| Formula | Space group | System | Method | Remark | Result | observed |
|---|---|---|---|---|---|---|
| CuGaCl<sub>2</sub>I<sub>2</sub> | P1 | Se dopant on a Cl site (site 1 of 2), 1 in 12 | DD-r²SCANH | doubtful | calculated widest gap near the Fermi level 2.810 eV | - |
| lithium niobite (LiNbO<sub>2</sub>) | - | Cd dopant on a Li site, 1 in 8 | HSE06 | - | calculated widest gap near the Fermi level 1.540 eV; calculated gap between filled and empty levels 0.000 eV | - |
| Cu<sub>2</sub>HgSiSe<sub>2</sub>Te<sub>2</sub> | C2 | I dopant on a Se site, 1 in 8 | HSE06 | - | calculated widest gap near the Fermi level 0.696 eV; calculated gap between filled and empty levels 0.000 eV | - |
| NpIn<sub>3</sub> | Pm-3m | - | HSE06+SOC | doubtful | calculated widest gap near the Fermi level 0.987 eV; calculated gap between filled and empty levels 0.432 eV | - |
| Hf<sub>2</sub>WIrO<sub>8</sub> | Cmmm | - | HSE06 | - | calculated widest gap near the Fermi level 1.321 eV; calculated gap between filled and empty levels 1.321 eV; largest spin moment on one atom 0.557 μB | - |
| Ga2TeSe | P-1 | - | B3LYP | - | calculated widest gap near the Fermi level 1.287 eV; calculated gap between filled and empty levels 1.287 eV | GaTe0.5Se0.5 (alloy, monoclinic, C2/m): band gap = 1.8 eV (nanostructure, photoluminescence) |
| BaZrAs2O8 | C2/m | - | HISS | - | calculated widest gap near the Fermi level 6.949 eV; calculated gap between filled and empty levels 6.949 eV | - |
| MgCd<sub>3</sub>Hg<sub>4</sub>Te<sub>8</sub> | Pm | neutral Cd vacancy (site 3 of 3), 32-atom cell | mBEEF | - | calculated widest gap near the Fermi level 0.470 eV; calculated gap between filled and empty levels 0.000 eV | - |